{"formula": "Cs2PdI6", "sg": "I4/mmm, no. 139", "case": "(001) plane strained biaxially by -0.5%", "xc": "r2SCAN", "mean electron effective mass [electron masses]": 0.14}
{"formula": "antiperovskite Ti3AlN", "case": "uniaxial [110] strain of +1%", "xc": "PBEsol", "uniaxial stress, positive in tension [GPa]": 1.230}
{"formula": "delafossite CuAlO2", "sg": "R-3m, no. 166", "xc": "PBEsol", "static dielectric constant": 9.5, "measured": "static permittivity 9.3 (single crystal, in the basal plane, infrared reflectance and fringe fit)"}
{"formula": "rocksalt ZrP", "case": "under an applied pressure of 2.5 GPa", "xc": "LAK", "volume [Å³ per atom]": 18.6, "measured": "ZrP (Fm-3m) at ambient pressure: volume 18.30 Å³/atom (diffraction)"}